r2SCAN gives Au3Ag4In5 (Cm) (-1.5% biaxial strain in the (010) plane) (remark: doubtful) an E(ε) − E(0) of 4.299 meV atom⁻¹.
LDA gives A-type Y2O3 (P-3m1) a one-third of the trace of the high-frequency dielectric tensor of 4.464. In experiments on Y2O3 (Ia-3), the electronic permittivity is 3.64.
PBEsol gives GaInO3 (R3c) a theoretical density of 6.981 g/cm³, an average nearest-neighbor distance ⟨dNN⟩ of 1.979 Å, an a-axis length of 5.268 Å, a lattice constant c of 13.81 Å and an average distance from the Ga site to its 6 nearest neighbors of 2.025 Å.
MACE-MPA-0 (machine-learned potential) predicts that La1 O6 Ru1 Sr2 (R-3) (ε_biax = -3% in the (11-20) plane) has an E(ε) − E(0) of 16.32 meV atom⁻¹ and a mean in-plane stress (negative in compression) of -6.011 GPa.
PBE gives C2 Cr4 P1 Pd1 (I4/mcm) a net magnetization of 0.00 Bohr magnetons per atom.
PW91 predicts that a sheet of PtSe2 (-2.4% uniaxial strain in its plane, at right angles to a shortest lattice vector) has a hole effective mass mh* harmonically averaged over directions of 1.664 mₑ.
PBE gives NaLiNb2S6 (R3) a volume per atom of 21.0 Å³ per atom.
mBJ predicts that w-boron nitride (P6_3mc) has a calculated VBM–CBM gap of 6.72 eV. When BN (hexagonal, P63/mmc) is measured, the band gap is 6.4 eV (approximate).
SCAN predicts that Al1 La1 O6 Sn1 Ti1 (F-43m) (+2% [111] uniaxial strain, lateral dimensions fixed) (remark: doubtful) has a hole effective mass mh* harmonically averaged over directions of 0.989 mₑ.
PBE predicts that Hf1 Se4 Ta1 (P2/m) (ε_biax = -2.4% in the (100) plane) has a calculated VBM–CBM gap of 0.00 eV.
LDA predicts that Au5 Rb1 (P6/mmm) (lattice fixed to that of KAu5) has a calculated VBM–CBM gap of 0.00 eV.
PET-OMat-S (machine-learned potential) predicts that Co1 Fe2 Mn1 (P2/m) (ε_biax = -2% in the (001) plane) has an E(ε) − E(0) of 8.275 meV atom⁻¹ and a mean in-plane stress (negative in compression) of -6.227 GPa.
vdW-DF2 predicts that N2 Sc1 Y1 (P4/mmm) has a volume per atom of 14.0 Å³ per atom.
PBEsol gives O4 Zn3 (Fd-3m) (ε_biax = +1.2% in the (111) plane) an electronic density of states near the Fermi level (within about 0.4 eV) of 0.820 states/eV per atom, an E(ε) − E(0) of 2.218 meV atom⁻¹ and a mean in-plane stress (negative in compression) of 2.945 GPa.
SCAN predicts that palladium ditelluride (PdTe2) (P-3m1) (pressurized to 1.5 GPa) has a calculated VBM–CBM gap of 0.00 eV. As measured, PdTe2 (P-3m1) at ambient pressure has a band gap of 0 eV (a metal, no gap).
SevenNet-l3i5 (machine-learned potential) gives Ag4 O5 Te1 (P-1) (ε_biax = +2% in the (010) plane) a volume per atom of 15.2 Å³ per atom.
EAM (force field) gives Co1 Fe4 Ni2 Pt1 (P4/mmm) a lowest zone-centre optic mode frequency (negative when imaginary) of 106.0 cm^-1.
GFN1-xTB (tight binding) gives ordered Hf0.25Zr0.75S2 (I-42m) (pressurized to 1 GPa) a hole effective mass mh* harmonically averaged over directions of 0.987 mₑ.
HSE06 gives Mo1 S6 Sn2 (C2/m) (-3.6% biaxial strain parallel to (001), zero out-of-plane strain) a net magnetization of 0.22 Bohr magnetons per atom.
PBEsol gives manganese gallium nitride (Mn3GaN) (Pm-3m) a bulk modulus B0 of 262 GPa.
PBEsol predicts that yttrium monosulfide (YS) (Fm-3m) (lattice fixed to that of LaS) has an electronic density of states near the Fermi level (within about 0.2 eV) of 0.554 states/eV per atom, a mean magnitude of the group velocity on the Fermi surface of 7.437 10⁵ m/s, a Hill-averaged shear modulus GH of 25.45 GPa, an E_VRH of 62.86 GPa, an elastic tensor component C11 of 96.42 GPa and an elastic tensor component C12 of 11.09 GPa. Experimentally, unstrained YS (Fm-3m) has a Young's modulus of 125.5 GPa (single crystal, isotropic average of ultrasonic single-crystal elastic constants), a C11 of 250 GPa and a C12 of 20 GPa. Experimentally, unstrained YS (NaCl type, Fm-3m) has a shear modulus of 48.88 GPa (polycrystal).
GFN1-xTB (tight binding) gives LiW6Se8 (R-3) an elastic tensor component C44 of 33.61 GPa, a Poisson's ratio from the Hill-averaged bulk and shear moduli of 0.329, a polycrystalline longitudinal sound velocity of 3.075 km s⁻¹, an isotropic aggregate VS of 1.553 km s⁻¹ and a Debye temperature ΘD from the average sound velocity of 192.3 K.
PBE gives Ca1 O6 Pb1 Ti2 (P4/mmm) a volume per atom of 12.1 Å³ per atom.
PBE gives Al2 Ge2 Sr1 (P-3m1) (lattice fixed to that of SrAl2Si2) an electronic density of states near the Fermi level (within about 0.2 eV) of 0.111 states/eV per atom, a direction-averaged Drude plasma frequency of 1.611 eV, a basal-plane Drude plasma energy ħω_p of 1.845 eV, a c-axis unscreened plasma energy of 0.988 eV, a mean ρ0 × λ over crystal directions of 92.47 10⁻¹⁶ Ω m² and an in-plane ρλ product of 72.95 10⁻¹⁶ Ω m².
SevenNet-l3i5 (machine-learned potential) gives Al1 Ga2 O6 Sc1 (R3) an elastic tensor component C44 of 78.30 GPa, a Poisson's ratio from the Hill-averaged bulk and shear moduli of 0.307, a polycrystalline longitudinal sound velocity of 7.790 km s⁻¹, an isotropic aggregate VS of 4.109 km s⁻¹ and a Debye temperature ΘD from the average sound velocity of 632.1 K.
PBEsol gives Ga1 O2 Rb1 (Fd-3m) (ε_biax = -2% in the (001) plane) a me* of 0.31 mₑ.
PET-OMat-S (machine-learned potential) predicts that IrPtSi4 (P4/mmm) (+1.5% shear strain between [100] and [001]) has an E(ε) − E(0) of 0.226 meV atom⁻¹ and a shear stress of 0.268 GPa.
rev-vdW-DF2 gives TaMoSTe3 (P3m1) (+0.75% shear strain between [1-100] and [0001]) an average nearest-neighbor distance ⟨dNN⟩ of 2.658 Å, a min. S–1NN distance of 2.479 Å and a largest S–ligand distance in the first coordination shell of 2.482 Å.
PBE gives HfZr2V2N5 (R-3m) (remark: doubtful: it includes the strain energy of another functional's geometry) a formation energy of -1.39 eV per atom.
GLLB-SC gives As1 O6 Pb1 Sb1 (P312) (+2% biaxial strain parallel to (0001), zero out-of-plane strain) a calculated min. direct gap of 3.435 eV.
PBEsol predicts that O5 V1 W1 (I4mm) has a theoretical density of 4.553 g/cm³, an average nearest-neighbor distance ⟨dNN⟩ of 1.811 Å, an a-axis length of 5.075 Å, a lattice constant c of 8.917 Å and an average distance from the V site to its 5 nearest neighbors of 1.816 Å.
WC gives CaRuO2Te (P4/mmm) an electronic density of states near the Fermi level (within about 0.2 eV) of 0.634 states/eV per atom.